First-principles data

Y3Ir2Ga2Sb2 [C2/m] by SevenNet-0 (machine-learned potential) -> atomic volume 21.4 Å3/atom
CuAuClI [Pmm2, #25] by MACE-MPA-0+D3(BJ) (machine-learned potential) -> atomic volume 26.0 Å3/atom
Au [Fm-3m, #225], at a pressure of 5 GPa by GGA-PBEsol -> atomic volume 16.6 Å3/atom [experimental value: Au (Fm-3m) at ambient pressure: volume = 16.96 Å³/atom (diffraction)]
NbCrSe2 [P-6m2], -2% biaxial strain in the (10-10) plane by MACE-MPA-0 (machine-learned potential) (remark: not the ground state) -> atomic volume 21.8 Å3/atom